According to r2SCAN meta-GGA, BaCoF4 (space group Cmc21) has a V/N of 14.7 Å^3/atom. When it is measured, the volume is 15.11 Å³/atom (296 K, diffraction).

At the r2SCAN+rVV10 level, NaBeBO3 (space group P21/c) shows a V/N of 9.6 Å^3/atom.